First-principles data

formula  space group  system  theory  volume [Å³ per atom]  measured
WC-type MoC  -  -  TPSS  10.4  -
Ge3Bi2Se3Te3  R3m  -  rev-vdW-DF2  28.4  -
B2 CoGa  Pm-3m  -  r2SCAN-L  11.6  volume = 11.92 Å³/atom (diffraction)
ordered MgS0.5Se0.25Te0.25  No. 115  -  DFT (PBEsol)  25.8  -
CsUO3Br  No. 11  under uniaxial strain of +3% in the [010] direction  DFT (PBEsol)  23.9  -
Pd6CuAuIn2  P-1  -1.6% biaxial strain in the (001) plane  PET-OMat-S (machine-learned potential)  15.9  -
GeSn8C  Cm  -  r2SCAN meta-GGA  29.2  -
BaMgIn3  No. 119  -  DFT (PBEsol)  28.3  -
CoPtPdCu  F-43m  -  r2SCAN+rVV10  13.3  -
Mn2Ir  No. 227  -  MACE-MPA-0 (machine-learned potential)  12.4  -
P2S2Se  No. 71  -  DFT (PBEsol)  18.0  -
Ti4CuTe8  No. 216  -  DFT (PBEsol)  25.7  -